DFT results

Compound	Symmetry	System	Functional	Remark	Result	experiment
TaRu2Ag	Fm-3m	-	DFT-PBEsol	-	lowest optical phonon frequency at Γ (imaginary shown as negative) 131.5 1/cm	-
ScTaO4	P-4m2	-	GW (G₀W₀@PBE)	-	calculated electronic band gap 3.99 eV	-
Ca2BiNbO6	I4/m	-	DFT (r2SCAN)	-	calculated density 5.634 g/cm^3; mean nearest-neighbour (NN) spacing 2.113 Å; a 5.779 Å; lattice parameter c 8.436 Å; mean distance d_avg of the 8 nearest atoms from the Ca site 2.699 Å	-
NiSe	P42/mmc	ε_[001] = +1.5%, uniaxial	DFT (r2SCAN)	doubtful: the average over energy may be far from the value at the Fermi level itself, and can even change the other way	near-Fermi-level density of states (DOS, window half-width ≈ 0.2 eV) 0.557 states/eV per atom	-
SnGe3S2Se2	Pm	ε_[010] = -2.4%, uniaxial	PBEsol0	-	calculated electronic band gap 1.83 eV	-
cubic Co3O4	-	(111)-plane biaxial strain: -0.75%	DFT-PBEsol	not the ground state	total magnetic moment per atom 0.43 Bohr magnetons per atom	-
CoCu3	Cmme	-	PET-OMat-S (machine-learned potential)	without LO-TO splitting	highest Γ-point phonon frequency 277 1/cm	-
Au	Fm-3m	-	DFT-PBE	-	cell volume per atom 17.9 Å³ per atom	volume 16.96 Å³/atom (diffraction)
Sr2MgSn2O7	P-421m	-	HSE03	-	calculated electronic band gap 3.70 eV	-
AlB3N2P2	Pmm2	-	MACE-MPA-0+D3(BJ) (machine-learned potential)	-	lowest optical phonon frequency at Γ (imaginary shown as negative) -170.7 1/cm	-
Pb2ZrSnO6	Pmm2	(001)-plane biaxial strain: -1%	optB88-vdW	-	calculated electronic band gap 2.29 eV	-
SnSi2O6	C2	(010)-plane biaxial strain: +2.4%	rigid-ion Morse (force field)	-	energy relative to the unstrained structure 3.943 meV/atom; average in-plane normal stress (+ tensile, − compressive) 1.894 GPa	-
Ba2ZrSnO6	P4/mmm	ε_[001] = -1.5%, uniaxial	DFT-PBEsol	without LO-TO splitting	highest Γ-point phonon frequency 763 1/cm	-
BaTaS3	P63/mmc	-	PET-OMat-S (machine-learned potential)	-	heat of formation -1.51 eV per atom	-
Sr2RuFeO6	P4/mmm	-	DFT-PBEsol	-	heat of formation -1.99 eV per atom	-
MgCdSn2O6	R3	+2% biaxial strain in the (0001) plane	DFT (LDA)	doubtful	harmonic average of the effective mass of holes over crystal directions 2.224 m0	-
RhCu	Cmmm	at 6 GPa	WC	-	near-Fermi-level density of states (DOS, window half-width ≈ 0.2 eV) 1.223 states/eV per atom; mean Fermi velocity ⟨v_F⟩ 3.556 10⁵ m/s	-
GeZnO2	Pmc21	-	DFT-PBEsol	-	electron effective mass m* 0.84 m0	-
zinc blende ZnS	F-43m	-	MS2	-	calculated lowest direct bandgap 2.483 eV	band gap 3.6 eV (sphalerite, at Γ)
TiP	P63/mmc	lattice parameters set to TiAs values	DFT-PBE	-	mean nearest-neighbour (NN) spacing 2.564 Å; mean distance d_avg of the 6 nearest atoms from the P site 2.596 Å	-
TiZrSi2O8	I-4m2	-	DFT-PBE	-	calculated density 4.214 g/cm^3; mean nearest-neighbour (NN) spacing 1.713 Å; a 6.532 Å; lattice parameter c 5.972 Å; mean distance d_avg of the 8 nearest atoms from the Ti site 2.141 Å	-
MgHfSi2O7	C2	-	DFT-PBE	-	harmonic average of the effective mass of holes over crystal directions 2.593 m0; arithmetic mean of the Voigt and Reuss shear moduli 66.98 GPa; Hill Young's modulus E_H 173.6 GPa	-
SbSe	P63/mmc	-	revPBE	doubtful	near-Fermi-level density of states (DOS, window half-width ≈ 0.2 eV) 0.493 states/eV per atom; mean Fermi velocity ⟨v_F⟩ 7.476 10⁵ m/s	-
NbTaAl6	C2/m	+1% biaxial strain in the (001) plane	DFT-PBE	-	near-Fermi-level density of states (DOS, window half-width ≈ 0.2 eV) 0.145 states/eV per atom; energy relative to the unstrained structure 2.623 meV/atom; average in-plane normal stress (+ tensile, − compressive) 2.671 GPa	-
Zn6S3Te2Se	P31m	-	PET-OMAD-S (machine-learned potential)	-	arithmetic mean of the Voigt and Reuss shear moduli 27.65 GPa; Hill Young's modulus E_H 72.15 GPa; stiffness matrix element C11 102.3 GPa; stiffness matrix element C12 44.97 GPa; stiffness matrix element C13 35.07 GPa; stiffness matrix element C33 118.7 GPa	-
Ge9Sn2Si	Cm	ε_[001] = +0.75%, uniaxial	SevenNet-l3i5 (machine-learned potential)	-	cell volume per atom 25.2 Å³ per atom	-
In2S3	-	atomically thin sheet	HSEsol	-	EA 3.86 eV	-
LaScAl2O6	P-3m1	-	DFT-PBE	-	bulk modulus 164 GPa	-
LaVSe4	P2/m	-	DFT (LDA)	doubtful: it includes the strain energy of another functional's geometry	heat of formation -0.93 eV per atom	-
Co4NiIrCu2	P2/m	-	DFT-PBEsol	-	near-Fermi-level density of states (DOS, window half-width ≈ 0.2 eV) 1.223 states/eV per atom; degree of spin polarisation around E_F -59.21 %; largest on-site spin moment 1.716 μB	-
RuCoSi4	P4/mmm	-	DFT-PBE	-	near-Fermi-level density of states (DOS, window half-width ≈ 0.2 eV) 0.414 states/eV per atom	-
Ni2SnBi	P-6m2	-	revPBE	doubtful	mean Fermi velocity ⟨v_F⟩ 6.165 10⁵ m/s	-